Simulation summary

| Compound | Symmetry | System | measured | Method | V/N [Å3/atom] |
|---|---|---|---|---|---|
| Al3PAsSb | P3m1 | - | - | optPBE-vdW | 25 |
| NaMoTl2F6 | Fm-3m | biaxially strained by -1% in the (111) plane | unstrained NaMoTl2F6 (Fm-3m): volume 16.17 Å³/atom (diffraction) | r²SCAN+rVV10 | 15 |
| CsRbKSb | F-43m | - | - | PBEsol+D3 | 40 |
| Sn3Ge5 | Cm | biaxially strained by +3% in the (001) plane | - | r2SCAN | 28 |
| Cu2Si | Immm | - | - | optB88-vdW | 13 |
| Nb2TaMo | C2/m | - | - | PBEsol | 17 |
| Hf2Ru | P-3m1 | - | - | MACE-MPA-0 (machine-learned potential) | 19 |
| Sc3AlO | Pm-3m | - | - | r2SCAN | 17 |
| B3PAsSb | Cm | +0.8% strain applied along the [100] axis | - | r2SCAN | 14 |
| ZrNbN2 | Pmma | - | - | r2SCAN | 11 |
| Ta2Ni4Al3Ge3 | I4/mmm | - | - | MS-B86bl | 13 |
| L11 PdAg | - | - | - | EAM (force field) | 16 |
| WIn2PO8 | Cmmm | - | - | r2SCAN | 11 |
| Si2SnGe | Cc | - | - | r2SCAN | 24 |
| BaRh2GeP | Fmm2 | - | - | PBEsol | 20 |
| MoSnPb | Ima2 | - | - | mBEEF | 21 |